First-principles data

ordered Mg0.75Zn0.25O [Pm-3m, no. 221]
functional: DFT-r2SCAN
p-type doping limit above the VBM: -0.24 eV
E_CBM − E_pin for n-type doping: 0.78 eV

gallium(III) phosphide, gap: name G₀W₀ from r²SCAN gap 2.419 direct_gap 2.902, wavelength: 589
functional: DFT-r2SCAN
absorption coefficient at 589 nm: 0.00 per μm
computed Kane energy parameter of the lowest vertical band-to-band transition: 16.88 eV

rutile germanium oxide
functional: DFT-r2SCAN
p-type doping limit above the VBM: 0.46 eV
E_CBM − E_pin for n-type doping: -1.21 eV

CuPt-type In0.5Ga0.5P
functional: DFT-r2SCAN
cell volume per atom: 23 Å3/atom

KNa2Bi [Fm-3m, no. 225]
functional: PBE0
Eg (PBE0): 1.05 eV

La2NiMnO6 [Fm-3m]
functional: DFT-r2SCAN
magnetic moment per atom: 0.5 μ_B/atom
experiment: La2NiMnO6 (P21/c): saturation moment per atom = 0.439 μB (polycrystal, 5 K, magnetization up to 5 T)

LiMnSiO4 [P212121, no. 19], element: Li
functional: DFT-HSE06
mean voltage for removing all the Li, by HSE06: 4.63 V

rhombohedral caesium germanium bromide
functional: DFT-HSE06
cost of the X-point pattern of alternating chains with the HSE06 hybrid functional: 0.25 eV/Å²
along-chain alternation penalty (X, HSE06): 6.6 eV/Å²
lowest tilt-mode force constant (HSE06): 0.15 eV/Å² for each anion that moves